| Compound | Symmetry | Case | Theory | Remark | Result | lab value |
|---|---|---|---|---|---|---|
| Sr2CaTa3O9 | P4/mmm | - | PBEsol | - | lattice constant a 4.002 Å; lattice constant c 12.05 Å; density 7.758 g/cm³; mean distance to the nearest neighbour 2.166 Å | - |
| Al4Cu2Ni3Ru | #156 | - | PBEsol | - | volume 13.4 Å³/atom | - |
| ordered GaSe0.875S0.125 | #8 | - | PBE+D3(BJ) | - | volume 24.2 Å³/atom | - |
| Heusler InAg2Li | - | - | PET-MAD-S 1.6 (machine-learned potential) | - | volume 17.9 Å³/atom | volume 17.72 Å³/atom (diffraction) |
| MgDy | Pm-3m | - | PET-OMat-S (machine-learned potential) | - | volume 27.0 Å³/atom | volume 27.13 Å³/atom (diffraction) |
| Zr2N2O | #139 | - | PBEsol | doubtful | electron effective mass 0.32 m_e | - |
| PbSnGe2 | #25 | - | revPBE | - | density of states within about 0.2 eV of the Fermi level 0.476 states/eV per atom; mean Fermi velocity 9.135 10⁵ m/s | - |
| GaAgOTe | #160 | at 4 GPa | LDA | - | volume 16.6 Å³/atom | - |